DFT results

Q: What does WC give for HfGeO<sub>4</sub> (Cmmm, no. 65) (+3% biaxial strain in the (001) plane)?
A: The volume is 11.6 Å³/atom.
Experiment gives unstrained HfGeO4 (I41/a) a volume of 10.34 Å³/atom (diffraction).

Q: What does revTPSS give for GaAl<sub>3</sub>Sb<sub>3</sub>As (Pmm2, no. 25) (-0.75% biaxial strain in the (100) plane)?
A: The volume is 27.4 Å³/atom.

Task: estimate the HISS result for RuRhCdSn (F-43m, no. 216).
Answer: volume 15.9 Å³/atom

Task: estimate the DFT (PBEsol) result for vacancy-ordered double perovskite Cs<sub>2</sub>HfBr<sub>6</sub> (Fm-3m, no. 225).
Answer: volume 34.8 Å³/atom

Task: estimate the HSE06 hybrid DFT result for Hf<sub>3</sub>BN<sub>2</sub> (Immm, no. 71).
Answer: volume 12.3 Å³/atom

Q: What does DFT (PBEsol) give for Ba<sub>2</sub>Bi<sub>2</sub>O<sub>2</sub>TeS<sub>2</sub> (C2/m, no. 12)?
A: The volume is 26.3 Å³/atom.

Task: estimate the DFT-LDA result for In<sub>3</sub>PAs<sub>2</sub> (Imm2, no. 44).
Answer: volume 26.4 Å³/atom

Q: What does HSE12 give for MgZrIrCo (F-43m, no. 216) (-1.5% biaxial strain in the (110) plane)?
A: The volume is 15.0 Å³/atom.

Task: estimate the DFT (PBEsol) result for SrSe<sub>4</sub> (C2/c, no. 15).
Answer: volume 25.3 Å³/atom

Q: What does PET-OMat-S (machine-learned potential) give for SrPb<sub>2</sub>Br<sub>5</sub>Cl (Cm, no. 8)?
A: The volume is 36.6 Å³/atom.

Q: What does DFT (PBEsol) give for Ba3InO (Pm-3m) (+1% biaxial strain in the (001) plane)?
A: The volume is 32.1 Å³/atom.

Q: What does SevenNet-l3i5 (machine-learned potential) give for CaZrPd<sub>2</sub> (P4/mmm, no. 123)?
A: The volume is 20.9 Å³/atom.

Task: estimate the PET-OMat-S (machine-learned potential) result for 4H-ZnS (P6<sub>3</sub>mc, no. 186) (-2.4% uniaxial strain along [11-20]).
Answer: volume 20.0 Å³/atom
Measurements on unstrained ZnS (4-layer polytype, P63mc) find a volume of 19.81 Å³/atom (diffraction).

Q: What does DFT (PBEsol) give for Ba2Ca2Au4AsP3 (Cm)?
A: The volume is 22.8 Å³/atom.

Task: estimate the DFT-LDA result for Cd4S3Te (Pm).
Answer: volume 25.8 Å³/atom

Q: What does DFT-LDA give for Cd<sub>3</sub>ZnO<sub>4</sub> (Cmmm, no. 65)?
A: The volume is 11.9 Å³/atom.

Q: What does PET-OMat-S (machine-learned potential) give for Ta<sub>3</sub>Sn (Pm-3n, no. 223) (-3.6% biaxial strain in the (001) plane)?
A: The volume is 18.1 Å³/atom.
In experiments on unstrained Ta3Sn (Pm-3n), the volume is 18.36 Å³/atom (diffraction).

Q: What does DFT (PBEsol) give for KCl3 (R-3m)?
A: The volume is 38.4 Å³/atom.

Task: estimate the HSEsol result for Si<sub>2</sub>SnGe (Cc, no. 9) (-1% uniaxial strain along [001]).
Answer: volume 23.3 Å³/atom

Q: What does DFT (PBEsol) give for Sc<sub>6</sub>Al<sub>2</sub>BO (Fm-3m, no. 225)?
A: The volume is 17.8 Å³/atom.

Q: What does PET-MAD-S 1.6 (machine-learned potential) give for TiOs<sub>2</sub>Pb (Fm-3m, no. 225)?
A: The volume is 16.4 Å³/atom.

Task: estimate the r2SCAN meta-GGA result for CsO<sub>3</sub>Cl (R3m, no. 160).
Answer: volume 19.4 Å³/atom
Measurements on CsO3Cl (R3m) find a volume of 19.67 Å³/atom (298 K, diffraction).

Q: What does GAM give for Sn4GeTe5 (R-3m)?
A: The volume is 35.0 Å³/atom.

Task: estimate the vdW-DF2 result for Mg<sub>2</sub>In (P-62m, no. 189).
Answer: volume 24.9 Å³/atom

Q: What does DFT (PBEsol) give for ZnAs<sub>2</sub> (I4<sub>1</sub>22, no. 98)?
A: The volume is 20.8 Å³/atom.
When ZnAs2 (P21/c) is measured, the volume is 23.29 Å³/atom (diffraction).

Task: estimate the HSE06 hybrid DFT result for C11b Ti<sub>2</sub>Pd (-1.5% uniaxial strain along [100]).
Answer: volume 15.8 Å³/atom
Experimentally, unstrained Ti2Pd (I4/mmm) has a volume of 16.00 Å³/atom (diffraction).

Q: What does N12 give for Na<sub>2</sub>CaMgAs<sub>2</sub> (P-4m2, no. 115)?
A: The volume is 25.1 Å³/atom.

Q: What does r2SCAN meta-GGA give for SrZn<sub>2</sub>Cl<sub>4</sub>F<sub>2</sub> (C2/m, no. 12)?
A: The volume is 21.5 Å³/atom.

Task: estimate the PET-MAD-S 1.6 (machine-learned potential) result for La<sub>4</sub>Pd<sub>2</sub>Zn<sub>2</sub>BC (I4/mmm, no. 139) (+1.2% uniaxial strain along [100]).
Answer: volume 23.2 Å³/atom

Q: What does r2SCAN meta-GGA give for RbTlCuAuI<sub>4</sub> (C2, no. 5) (+1% uniaxial strain along [100])?
A: The volume is 40.1 Å³/atom.

Q: What does HSE06 hybrid DFT give for MoSi2-type Au<sub>2</sub>Al?
A: The volume is 16.4 Å³/atom.

Q: What does r2SCAN meta-GGA give for Fr<sub>5</sub>CuO<sub>2</sub>Te (P4/mmm, no. 123) (-1% biaxial strain in the (110) plane)?
A: The volume is 39.8 Å³/atom.